DFT-r2SCAN predicts that As substituting for Sn in Pd9CuSn2 in P4/mmm (1 in 4) has an a of 3.956 angstrom, a c of 11.75 angstrom, an average distance from the impurity site to the 12 nearest atoms of 2.828 angstrom and a relative change in mean atomic volume of -0.611 %. DFT-r2SCAN gives RuCu4Al10 in I4/mmm an a of 4.056 angstrom and a c of 29.11 angstrom. DFT-r2SCAN predicts that orthorhombic TaGaBa4O8 in No. 65 has an a of 5.759 angstrom, a b-axis length of 13.26 angstrom and a c of 5.750 angstrom. DFT-r2SCAN gives CsRbAuP in Amm2 an a of 6.572 angstrom, a b-axis length of 10.66 angstrom and a c of 7.626 angstrom. r²SCAN+rVV10 gives the point defect P_S (site 3 of 3) in triclinic ordered W0.75Mo0.25S0.75Te1.25 in No. 1 (1/6 substitution) an a of 3.406 angstrom, a b-axis length of 5.893 angstrom, a c of 13.92 angstrom, an average distance from the impurity site to the 3 nearest atoms of 2.421 angstrom and a relative change in mean atomic volume of -0.531 %. DFT-r2SCAN gives rhombohedral PdCoRh2Sc4 in No. 166 an a of 4.536 angstrom, a c of 22.20 angstrom, a calculated density of 6.938 g/cc, a mean nearest-neighbour distance of 2.718 angstrom and a shortest interatomic distance of 2.703 angstrom. DFT-r2SCAN gives the point defect O_N (site 2 of 5) in tetragonal Sc7YN8 in No. 123 (12.5% O doping) an a of 3.218 angstrom, a c of 18.21 angstrom, an average distance from the impurity site to the 6 nearest atoms of 2.283 angstrom and a relative change in mean atomic volume of -0.493 %. DFT-r2SCAN gives rhombohedral ZnSc2O4 in No. 160 an a of 6.233 angstrom and a c of 14.79 angstrom. DFT-r2SCAN predicts that H2MnP2O7 in C2/c has an a of 7.100 angstrom, a b-axis length of 7.878 angstrom and a c of 9.394 angstrom. DFT-r2SCAN predicts that trigonal NaKTeBr6 in No. 149 has an a of 7.363 angstrom and a c of 7.017 angstrom. DFT-r2SCAN predicts that orthorhombic Pd13Pt3 in No. 38 has an a of 7.811 angstrom, a b-axis length of 7.825 angstrom and a c of 7.831 angstrom. DFT-PBEsol predicts that Si substituting for Fe (next to 8 Fe) in D03 Fe3Ga in Fm-3m (16.7% Si) has an a of 5.588 angstrom, an average distance from the impurity site to the 8 nearest atoms of 2.406 angstrom and a relative change in mean atomic volume of -4.082 %. Experiment gives Cd2Nb2O7 (cubic, Fd-3m) a density of 6.2 g/cm³. DFT-r2SCAN gives monoclinic cadmium pyroniobate (Cd2Nb2O7) in No. 12 an a of 6.822 angstrom, a b-axis length of 9.339 angstrom, a c of 5.447 angstrom, a calculated density of 5.094 g/cc, a mean nearest-neighbour distance of 1.927 angstrom and an angle between the a and c axes of the conventional cell of 100.9 degrees. DFT-r2SCAN gives monoclinic Cu2SiTe3 in No. 8 an a of 7.265 angstrom, a b-axis length of 12.50 angstrom and a c of 4.231 angstrom. In experiments on Cu2LiSi (Fm-3m), a = 5.776 Å (diffraction). DFT-r2SCAN gives cubic Cu2LiSi in No. 225 an a of 5.702 angstrom. DFT-r2SCAN predicts that the point defect Bi_Te (site 3 of 4) in monoclinic Cd3SeTe2 in No. 8 (1/12 substitution) has an a of 15.13 angstrom, a b-axis length of 4.473 angstrom, a c of 12.97 angstrom, an average distance from the impurity site to the 4 nearest atoms of 2.844 angstrom and a relative change in mean atomic volume of 0.311 %. DFT-r2SCAN gives Li substituting for Zn (site 1 of 3) in Ca2Zn4InGa3 in C222 (1 in 12) an a of 5.970 angstrom, a b-axis length of 5.995 angstrom, a c of 11.05 angstrom, an average distance from the impurity site to the 4 nearest atoms of 2.577 angstrom and a relative change in mean atomic volume of 0.589 %. DFT-r2SCAN gives the point defect Hg_Sb in monoclinic Tl2ScSbTe4 in No. 10 (1/4 substitution) an a of 7.644 angstrom, a b-axis length of 4.336 angstrom, a c of 8.283 angstrom, an average distance from the impurity site to the 6 nearest atoms of 3.072 angstrom and a relative change in mean atomic volume of -1.438 %. DFT-r2SCAN predicts that rhombohedral ZnK2Cs2Sb2 in No. 166 has an a of 6.348 angstrom and a c of 28.60 angstrom. DFT-r2SCAN predicts that Y6Ga2Al in P-62m has an a of 7.942 angstrom and a c of 4.436 angstrom. DFT-r2SCAN gives the point defect In_Cd (site 3 of 4) in tetragonal ordered Cd0.875Zn0.125O in No. 123 (1/14 substitution) an a of 4.689 angstrom, a c of 9.378 angstrom, an average distance from the impurity site to the 6 nearest atoms of 2.221 angstrom and a relative change in mean atomic volume of 0.567 %. DFT-HSE06 predicts that rhombohedral Zn7S6Se in No. 160 has an a of 3.862 angstrom and a c of 66.37 angstrom. DFT-HSE06 predicts that tetragonal Y2LaO4I in No. 123 has an a of 4.012 angstrom, a c of 9.511 angstrom, a calculated density of 5.506 g/cc, a mean nearest-neighbour distance of 2.412 angstrom and a mean bond length at the Y site for 4-fold coordination of 2.179 angstrom. DFT-r2SCAN predicts that Pd5Sn in Cmme has an a of 5.694 angstrom, a b-axis length of 7.648 angstrom, a c of 8.610 angstrom, a calculated density of 11.53 g/cc, a mean nearest-neighbour distance of 2.769 angstrom and a shortest interatomic distance of 2.758 angstrom. DFT-HSE06 predicts that trigonal W2InScO8 in No. 164 has an a of 5.843 angstrom and a c of 7.572 angstrom. DFT-r2SCAN gives Rh6Al2B in Fm-3m an a of 7.804 angstrom, a calculated density of 9.534 g/cc, a mean nearest-neighbour distance of 2.179 angstrom and a shortest interatomic distance of 2.014 angstrom. DFT-r2SCAN predicts that S substituting for Ga (3-fold site) in FeGa3 in P42/mnm (1 in 24) (remark: doubtful) has an a of 6.192 angstrom, a c of 6.475 angstrom, an average distance from the impurity site to the 3 nearest atoms of 2.320 angstrom and a relative change in mean atomic volume of -0.112 %. DFT-r2SCAN predicts that monoclinic Bi2RaO6 in No. 12 has an a of 5.641 angstrom, a b-axis length of 9.762 angstrom, a c of 5.965 angstrom, a calculated density of 7.482 g/cc, a mean nearest-neighbour distance of 2.199 angstrom and a mean bond length at the Bi site for 6-fold coordination of 2.123 angstrom. DFT-r2SCAN predicts that the point defect Zn_Ag in orthorhombic In5Ag2Ca in No. 71 (1/6 substitution) has an a of 4.352 angstrom, a b-axis length of 8.209 angstrom, a c of 10.92 angstrom, an average distance from the impurity site to the 9 nearest atoms of 2.995 angstrom and a relative change in mean atomic volume of -0.203 %. DFT-PBEsol predicts that the point defect Cl_Se (site 3 of 3) in trigonal ordered ZnSe0.375Te0.625 in No. 156 (1/9 substitution) has an a of 4.195 angstrom, a c of 27.30 angstrom and a relative change in mean atomic volume of 0.799 %. DFT-r2SCAN gives Sn substituting for Ge (next to 2 Co and 4 Fe) in Fe5CoGe6 in P2/m (1 in 12) (remark: doubtful: the cells may be in different spin or electronic states, so their differences needn't come from the stated change) an a of 4.992 angstrom, a b-axis length of 4.179 angstrom, a c of 8.660 angstrom, an average distance from the impurity site to the 6 nearest atoms of 2.609 angstrom and a relative change in mean atomic volume of 5.193 %. DFT-r2SCAN predicts that As substituting for Bi (site 1 of 2) in Ca2Bi2O7 in Imma (1 in 8) has an a of 7.564 angstrom, a b-axis length of 10.51 angstrom, a c of 7.598 angstrom, an average distance from the impurity site to the 6 nearest atoms of 1.859 angstrom and a relative change in mean atomic volume of -2.843 %.